| crystal | symmetry | case | observed | functional | result |
|---|---|---|---|---|---|
| orthorhombic tridymite (SiO2) | C2221 | -1% biaxial strain in the (001) plane | unstrained SiO2 (P42/mnm): optical gap = 8.75 eV (single crystal, 290 K, optical absorption threshold) | hybrid DFT (HSE06) | calculated direct gap Eg,dir 7.362 eV |
| CoCuAl | F-43m | - | - | DFT (LDA) | average volume per atom 13.2 Å³ per atom |
| TlAg3Se2 | C2/m, No. 12 | biaxial ε∥ = -2.4%, (001) plane | - | DFT-PBE | average volume per atom 24.4 Å³ per atom |
| CoPt3Ge4 | Pm, No. 6 | biaxial ε∥ = +2.25%, (001) plane | - | DFT-PBE | longest Ge–X distance (X = first-shell neighbor) 2.966 Å; (001) out-of-plane strain -2.297 % |
| Mn2TeSe | R-3m, No. 166 | - | - | DFT-PBEsol | average volume per atom 20.3 Å³ per atom |
| SiSn | I-4m2, No. 119 | at 1.5 gigapascals | - | PET-OMat-S (machine-learned potential) | average volume per atom 21.5 Å³ per atom |
| BiIn2GaSe6 | R3, No. 146 | - | - | DFT-PBE | average volume per atom 26.9 Å³ per atom |
| A15 Nb3Ga | Pm-3n | - | a = 5.17 Å (A15) | DFT-PBE | unit-cell edge length a 5.176 Å; volumetric mass density 8.345 g cm⁻³; average nearest-neighbor distance ⟨dNN⟩ 2.664 Å; shortest Ga nearest-neighbour distance 2.893 Å; longest Ga–X distance (X = first-shell neighbor) 2.893 Å |
| YLaSb2Te2 | P4mm | - | - | MACE-MPA-0 (machine-learned potential) | average volume per atom 30.2 Å³ per atom |
| Hf2ZrTiS8 | P2/m | -3% biaxial strain in the (001) plane | - | PBE+D3(BJ) | average volume per atom 19.7 Å³ per atom |
| wurtzite GeC | P6_3mc, No. 186 | at 4.5 gigapascals | - | HSE06@PBE | calculated energy gap 3.28 eV |
| HfTi3O8 | C222, No. 21 | at 16 gigapascals | - | DFT-PBEsol | average electron effective mass 0.55 m_0 |